Computed values

Hf3Cu2Al7 (space group C2/m), Mn substituting for Cu, 1 in 6
functional: MACE-MPA-0 (machine-learned potential)
energy of substitution: -0.03 eV

monoclinic Ba₂H₂Br₃Cl (space group Pm)
functional: r2SCAN
E_f: -2.04 eV atom⁻¹

rhombohedral V₂Ru₃Fe₃ (space group R3m), substitutional osmium impurity at the iron site (Os_Fe) (next to 1 Fe, 7 Ru and 6 V), substituted fraction x = 1/12
functional: PBEsol
DOS near EF (about ±0.4 eV): 0.926 states/eV per atom
near-EF spin polarization: -4.91 %
net spin magnetisation per cell: 29.02 Bohr magnetons
largest local spin magnetic moment μ_spin: 2.786 Bohr magnetons

monoclinic La₂PtCuGe₄ (space group C2), substitutional zirconium impurity at the lanthanum site (Zr_La) (next to 4 Cu, 10 Ge and 1 Pt), substituted fraction x = 1/8
functional: SOGGA
remark: doubtful: it includes the strain energy of another functional's geometry
energy of substitution: 2.05 eV

Fe13In3 (space group Amm2)
functional: PBEsol
DOS near EF (about ±0.4 eV): 0.791 states/eV per atom
near-EF spin polarization: -24.88 %
largest local spin magnetic moment μ_spin: 2.530 Bohr magnetons

monoclinic TiTaAl₂C₄ (space group C2/m)
functional: r2SCAN
smallest interatomic separation: 2.134 Å

trigonal Ta₂CSeTe (space group P3m1), sheet, 1 layer thick
functional: optB88-vdW
DOS near EF (about ±0.2 eV): 0.197 states/eV per atom

tetragonal Pt₅NiCu₄ (space group P4/mmm)
functional: MACE-MPA-0 (machine-learned potential)
modulus of rigidity (Hill average): 67.11 GPa
VRH Young's modulus: 179.0 GPa
elastic stiffness coefficient c11: 304.2 GPa
elastic stiffness coefficient c12: 92.02 GPa
elastic stiffness coefficient c13: 155.5 GPa
elastic stiffness coefficient c33: 205.5 GPa

triclinic ZnCdSnGeAs₄ (space group P1)
functional: MACE-MPA-0 (machine-learned potential)
transverse elastic wave velocity in the polycrystal: 1.940 km s⁻¹
Debye temperature ΘD from the average sound velocity: 217.8 K

Sc4SiTe3 (space group I4/mmm)
functional: r2SCAN+rVV10
DOS near EF (about ±0.4 eV): 0.448 states/eV per atom

monoclinic Ba₆O₅F (space group C2/m), substitutional sulfur impurity at the oxygen site (S_O) (site 3 of 3), substituted fraction x = 1/15
functional: PBEsol
DOS near EF (about ±0.4 eV): 0.185 states/eV per atom

triclinic CuZn₂P₂O₈ (space group P1̄), neutral oxygen vacancy (V_O) (site 3 of 4), supercell size: 26 atoms
functional: r2SCAN
largest displacement magnitude among host-lattice atoms: 0.317 Å

orthorhombic Cd₈SeTe₇ (space group Pmm2)
functional: Stillinger-Weber (force field)
modulus of rigidity (Hill average): 20.91 GPa
VRH Young's modulus: 54.13 GPa
maximum zone-centre vibrational frequency of the computational cell: 229.8 cm⁻¹
Poisson's ratio (Voigt–Reuss–Hill average): 0.294
speed of sound (longitudinal, polycrystalline): 3.499 km s⁻¹
transverse elastic wave velocity in the polycrystal: 1.889 km s⁻¹

GdP5 (space group P21/m), (001) surface, 10.4 Å film
functional: r2SCAN
remark: doubtful: the cell's symmetry or starting geometry may have kept it from a lower structure
surface formation energy: 1.55 J/m^2

tetragonal CdZnS₂ (space group P4̄m2), (100) surface, t_film = 5.9 Å
functional: HSE06
E_vac − E_CBM: 3.54 eV

orthorhombic Cu₂GeSe₃ (space group Cmc2₁)
functional: HISS
calculated bandgap: 1.32 eV
lab value: Cu2GeSe3 (Imm2): band gap = 0.78 eV

trigonal ZrTi₃C₂S₂ (space group P3m1), (112̄0) surface, t_film = 4.8 Å
functional: LDA
remark: doubtful: it includes the strain energy of another functional's geometry
surface formation energy: 2.66 J/m^2

RhAsP (space group P21), (100) surface, 16.2 Å film
functional: HSE12
remark: doubtful
calculated direct band gap: 0.637 eV

orthorhombic Fe3B (space group Pnma)
functional: PBEsol
DOS near EF (about ±0.4 eV): 1.018 states/eV per atom
near-EF spin polarization: 7.23 %
largest local spin magnetic moment μ_spin: 2.075 Bohr magnetons

orthorhombic Ta₂WMn (space group Pmma), (100) surface, t_film = 8.9 Å
functional: PBEsol
DOS near EF (about ±0.2 eV): 0.852 states/eV per atom

trigonal HfTa₃Mn₈ (space group P3m1)
functional: HSE06
largest local spin magnetic moment μ_spin: 3.752 Bohr magnetons

tetragonal Nb₅Se₄ (space group I4/m), substitutional cobalt impurity at the niobium site (Co_Nb) (12-fold site), substituted fraction x = 1/15
functional: PBEsol
energy of substitution: 0.89 eV

Li2TlICl2 (space group I-42m)
functional: PBEsol
E_f: -1.42 eV atom⁻¹

tetragonal NbMnAu₂ (space group P4/mmm)
functional: PBEsol
DOS near EF (about ±0.4 eV): 0.744 states/eV per atom
largest local spin magnetic moment μ_spin: 3.771 Bohr magnetons

Pd5Al6 (space group C2/m), neutral Pd-on-Al antisite (13-fold site), 33-atom cell, Al-rich
functional: MACE-MPA-0 (machine-learned potential)
formation energy: 2.07 eV

rhombohedral ScAgSe₂ (space group R3m), substitutional arsenic impurity at the selenium site (As_Se) (6-fold site), substituted fraction x = 1/14
functional: r2SCAN+D3(BJ)-ATM+SOC
remark: doubtful: it includes the strain energy of another functional's geometry
energy of substitution: 1.84 eV

β-GaS (space group P6₃/mmc), substitutional indium impurity at the sulfur site (In_S), substituted fraction x = 1/16
functional: PBEsol+D3(BJ)
calculated widest DOS gap near the Fermi level EF: 0.338 eV
calculated highest occupied to lowest unoccupied eigenvalue gap: 0.000 eV
lab value: undoped GaS (P63/mmc): band gap = 2.5 eV

CaRu2P2 (space group I4/mmm)
functional: r2SCAN
lattice parameter a: 4.046 Å
c-axis length: 9.849 Å
lab value: a = 4.044 Å (122-type tetragonal, powder XRD)

Ti2Ta2NbRu5 (space group P4/mmm), (101) surface, 12.0 Å film
functional: HSE06
calculated bandgap: 0.00 eV

In4PAs3 (space group Pmn21), (100) surface, 4.3 Å film
functional: PET-MAD-S 1.6 (machine-learned potential)
surface formation energy: 0.51 J/m^2

TaPd2Zn (space group P4/mmm), (110) surface, 8.0 Å film
functional: PBEsol
surface formation energy: 2.20 J/m^2

orthorhombic HfZrSn (space group Pnma)
functional: r2SCAN
lattice parameter a: 5.940 Å
b lattice parameter: 4.843 Å
c-axis length: 9.138 Å